Computed values

With PBEsol, we obtain for ordered TiPtGe0.6Si0.4 [R3m] (-1.2% isotropic strain within the (0001) plane) a cell volume per atom of 16.8 Å³ per atom.

With PBE, we obtain for CoCu3 [C2/m] a computed energy gap of 0.00 eV.

Calculations on ordered Sn0.5Si0.5O2 [C2] with SevenNet-0 (machine-learned potential) yield a cell volume per atom of 19.2 Å³ per atom.

Experiment gives CsI (Pm-3m) a band gap of 6.2 eV. With TPSS, we obtain for CsCl-type CsI [Pm-3m] a computed direct band gap of 4.124 eV.

With PBE+D3, we obtain for ordered Sn0.25Si0.75O2 [C2] (-1% isotropic strain within the (001) plane) a computed energy gap of 3.49 eV.

With PET-OMAD-S (machine-learned potential), we obtain for Si4Ti3W [Pmm2] a bulk modulus K of 158 GPa.

Calculations on an isolated sheet of ordered Mo0.25W0.75Se2 with LDA yield a computed energy gap of 1.61 eV.

In experiments on PbHfO3 (perovskite, Pbam), the band gap is 3.4 eV (optical measurement). With HSE06, we obtain for cubic lead hafnate [Pm-3m] a computed direct band gap of 3.550 eV.